Calculations on Ni₅Pt₃(112) surface (P4/mmm, tetragonal) with r2SCAN yield a surface formation energy of 1.77 J/m². With r2SCAN, we obtain for neutral V_Cd in Mg₂Cd₁₅Al₂Si₆O₃₂ (P1̄, triclinic) a vacancy-induced change in total magnetic moment of 1.88 Bohr magnetons. Calculations on BiSbO₃ (P2₁/c, monoclinic) with HSE06 yield a theoretical smallest valence-to-conduction band separation at the same k-point of 3.61 eV and a theoretical band gap with SOC of 3.16 eV. Calculations on SnO(SO₄) (Pnma, orthorhombic) (gap: HSE06, wavelength: 589, thickness: 500) with r2SCAN yield a theoretical Kane energy at the minimum direct band gap of 0.00 eV. Calculations on Hg₂Mn₃O₈(100) surface (C2/m, monoclinic) (on: cation) with r²SCAN+U (remark: with the H2O split) yield a ΔE_ads(H₂O) at a metal/metalloid cation site of -1.18 eV and a ΔΔE_ads(H₂O − NH₃) at a metal/metalloid ion site of 0.20 eV. Calculations on Hf₃Ge(310) surface (I4̄, tetragonal) with r2SCAN yield a surface formation energy of 2.04 J/m². With HSE06, we obtain for wurtzite ZnO a theoretical energy band gap of 2.52 eV. Experiment gives ZnO (P63mc) a band gap of 3.4 eV. With r2SCAN, we obtain for CeTh₃Fe₄Si₄ (P4mm, tetragonal) (remark: the magnetic order is undecided) a largest atomic magnetic moment of 0.99 Bohr magnetons, a magnetisation μ0M of 0.04 T, a Fermi-level spin polarization magnitude of 54 % and an energy gain of the FM state over the most stable alternative spin configuration of -3 meV per magnetic atom. With r2SCAN, we obtain for LiCaZnAlO₄ (I4̄, tetragonal) a formation energy of -2.65 eV atom⁻¹. With r2SCAN, we obtain for Cu₃HfTa₃O₁₂(101̄1) surface (R3̄, rhombohedral) a surface formation energy of 1.28 J/m². With r2SCAN, we obtain for GdCd₅AlSn₅Sb₃As₉(100) surface (P1, triclinic) (remark: perhaps lowered by a distortion) a surface formation energy of 0.58 J/m². Calculations on Ca₂RuO₆ (P4₂/mnm, tetragonal) with HSE06 yield a theoretical smallest valence-to-conduction band separation at the same k-point of 1.30 eV.